manganese sulfide (I-4m2, tetragonal), -1.5% biaxial strain in the (001) plane / PBE / magnetic moment per atom 0.00 μB per atom
Ag (R-3m) / PET-OMAD-S (machine-learned potential) / cell volume per atom 16.6 A^3/atom [experimental value: Ag (Fm-3m): volume 16.87 Å³/atom (diffraction)]